Experimentally, InSb (F-43m) has a volume of 33.98 Å³/atom (diffraction). With PET-MAD-S 1.6 (machine-learned potential), we obtain for zinc-blende indium(III) antimonide a cell volume per atom of 35.0 Å³ per atom. With PBEsol, we obtain for PtAl3 [R-3m] a cell volume per atom of 15.6 Å³ per atom. With AM05, we obtain for hexagonal Cs<sub>2</sub>Zn<sub>3</sub>N<sub>2</sub>S [No. 191] a cell volume per atom of 28.8 Å³ per atom. With PBE+U, we obtain for orthorhombic Sr<sub>3</sub>Os<sub>2</sub>MnO<sub>9</sub> [No. 63] a cell volume per atom of 13.4 Å³ per atom.